Computed values

ordered W0.5Mo0.5 (space group Cmmm); r²SCAN; elongation of the Wulff shape 1.01; particle flatness (Wulff model) 1.002; average surface energy γ_avg of the Wulff particle 3.38 J/m^2; ΔEf (5 nm particle) 0.413 eV atom⁻¹; Wulff shape sphericity Ψ 0.96
Sn15GeO32 (space group Fmmm); B3LYP; calculated density 6.72 g/cc; signed distance to the hull of all other phases (positive above) 14 meV/atom
CdZnGe2P4 (space group I-4), interstitial Cl; the study of a defect (r2SCAN, against HSE06's band edges); defect formation energy at mid-gap under the most favorable growth conditions 3.39 eV; interstitial formation energy at mid-gap (elemental reference) 1.62 eV
OsW2B2 (space group Pnnm); r²SCAN; mean atomic volume 11.2 Å^3/atom
Ag2ZnSiS4 (space group I-4); r²SCAN; r2SCAN high-frequency relative permittivity 5.88
AgPtO2 (space group P2/m); r²SCAN; bulk elastic modulus 141 GPa
In2Mg7 (space group C2/m); r²SCAN; mean atomic volume 22.4 Å^3/atom
Mo2Ta2C3 (space group C2/m), La in dilute solid solution; r²SCAN; La solution energy E_sol 1.96 eV; heat of solution of lanthanum at its solubility limit 2.87 eV; relaxation volume of the La solute 10.9 Å^3
Zr5C3N2 (0001) surface (space group R-3m); r²SCAN; H adsorption energy (r2SCAN) -1.27 eV
ZrAlLiO4 (space group Imma); HSE06; calculated minimum direct energy gap 5.48 eV
M-type LuTaO4 (space group C2/c); G0W0 from r2SCAN, before the exciton; calculated fundamental gap from G0W0 without electron–hole interaction 6.35 eV
Hf2Si (space group I4/mcm); r²SCAN; minimum anti-site pair energy 4.97 eV
PdBe26Se27 (space group F-43m); HSEsol (remark: the magnetic order is undecided); maximum local moment m_max 0.69 Bohr magnetons; saturation magnetization 0.03 T
BaCaTi2O6 (space group Amm2); HSE06; calculated minimum direct energy gap 4.43 eV; calculated band gap including spin-orbit coupling 3.67 eV
Cu3PbS4 (space group I-42m); r²SCAN; formation energy from the elements -0.34 eV atom⁻¹
cubic ZnTe; r2SCAN+rVV10; mean atomic volume 28.1 Å^3/atom [experimental value: volume 28.22 Å³/atom (diffraction)]